Calculated properties

- cubic LiNbRuGe [#216], with the lattice vectors of LiNbRuSi: r2SCAN calculated smallest direct gap 1.598 eV
- rhombohedral CsI₃ [#166]: PBEsol calculated smallest direct gap 2.121 eV; vs measured: CsI3 (Pnma): band gap 1.79 eV (single crystal)
- cubic Ba₂CdWO₆ [#225], with the lattice vectors of Ba₂MnWO₆: PBEsol calculated smallest direct gap 3.222 eV
- monoclinic In₃GaP₃As [#8], with the lattice vectors of In₃GaP₃Sb: HSE06 calculated smallest direct gap 0.792 eV, median energy of the optical transitions 4.375 eV